DFT results

GW (G₀W₀@PBE) gives B2 CsBr a calculated E_gap of 6.94 eV. As measured, it has a band gap of 7.3 eV (CsCl type, mostly low-temperature values).
PBE+rVV10L predicts that ordered Sn0.625Ge0.375O [Cm, monoclinic] has a calculated E_gap of 1.58 eV.
DFT (PBE) gives Cd5Sn [R32] (+1% biaxial strain in the (0001) plane) a calculated E_gap of 0.00 eV.
B3LYP gives Bi2Mg2Ca [P-3m1, trigonal] (-1.5% [11-20] uniaxial strain) a calculated E_gap of 1.73 eV.
HSE06 hybrid DFT gives ZrGe2SiO8 [Pmmm, orthorhombic] a calculated E_gap of 2.90 eV.
HSE06 hybrid DFT predicts that NaCl-type SnSe (fixed PbSe cell) (remark: doubtful: the step to a band edge, which was taken from another method's bands, may not hold here) has a calculated E_gap of 0.00 eV. Experiment gives unstrained SnSe (orthorhombic (GeS-type, Pnma)) a band gap of 0.99 eV (single crystal, 20 K, x-polarised optical absorption).
DFT (PBEsol) gives α-Sr3P2O8 [R-3m] a calculated E_gap of 5.59 eV.
r2SCAN meta-GGA gives ZrSrO3 [Pm-3m, cubic] (fixed BaZrO3 cell) a calculated E_gap of 3.81 eV.
HSE06@PBE predicts that Rb2ClBr [P4/mmm] (-1.5% biaxial strain in the (001) plane) has a calculated E_gap of 5.22 eV.
PBEsol+D3(BJ)-ATM gives NaMgSb [P4/nmm] a calculated E_gap of 0.97 eV.
HSE06 hybrid DFT gives TlTi3N [Pm-3m, cubic] (remark: doubtful: the step to a band edge, which was taken from another method's bands, may not hold here) a calculated E_gap of 0.00 eV.
r2SCAN+D4 predicts that Ga2CdO4 spinel has a calculated E_gap of 2.12 eV. In experiments on it, the band gap is 3.5 eV (powder, diffuse reflectance).